Rb3Cu2Cl7 (Ccce): calculated and measured properties

Volume
- measured: 26.95 Å³/atom (diffraction)
- calculated, r2SCAN+U+rVV10: 26.03 Å³/atom
- calculated, HSE06 hybrid DFT: 28.3 Å³/atom
- calculated, r2SCAN+rVV10: 25.8 Å³/atom